Simulation summary

InAlAsSb (Pmm2); DFT-PBE (remark: without LO-TO splitting); highest zone-center phonon frequency: 315 cm⁻¹
A-type Lu2O3 (P-3m1); optB88-vdW; volume: 13.0 Å³ per atom [experiment: Lu2O3 (I213): volume 13.94 Å³/atom (diffraction)]